r²SCAN+rVV10 predicts that tetragonal KYNi2Te4 [P4mm] has a net magnetic moment of 0.00 μB/atom.

DFT-r2SCAN gives trigonal NaLiHg2As2 [P-3m1] a formation energy of -0.31 eV/atom.

r²SCAN, averaged at 300 K predicts that orthorhombic Bi2S2IBr [Pmc21] has a mean hole mass of 1.44 mₑ.

DFT-r2SCAN gives cubic CuGaAl [F-43m] a logarithmic mean energy of the phonons that couple in r2SCAN of 19.7 meV and a product of λ and the phonons' mean square energy in r2SCAN of 184 meV².

DFT-r2SCAN gives L21 Co2MnGa a formation energy of -0.22 eV/atom. Experimentally, it has a formation enthalpy of -120 kJ/mol (powder, 298 K, high-temperature direct synthesis calorimetry).

DFT-r2SCAN gives hexagonal SrLaAgBr6 [P-6] an electronic permittivity by r2SCAN of 4.11.

DFT-r2SCAN predicts that Sn3P4 [P21/c] has a theoretical band gap of 0.00 eV.

DFT-r2SCAN predicts that monoclinic RuRhSb2 [P21/c] (element: Sb) has a field gradient Vzz at Sb of 18.09 10²¹ V/m², an asymmetry η of the gradient at Sb of 0.92, a quadrupole coupling of ¹²¹Sb of 237.5 MHz and a frequency of ¹²¹Sb's highest NQR line of 63.7 MHz.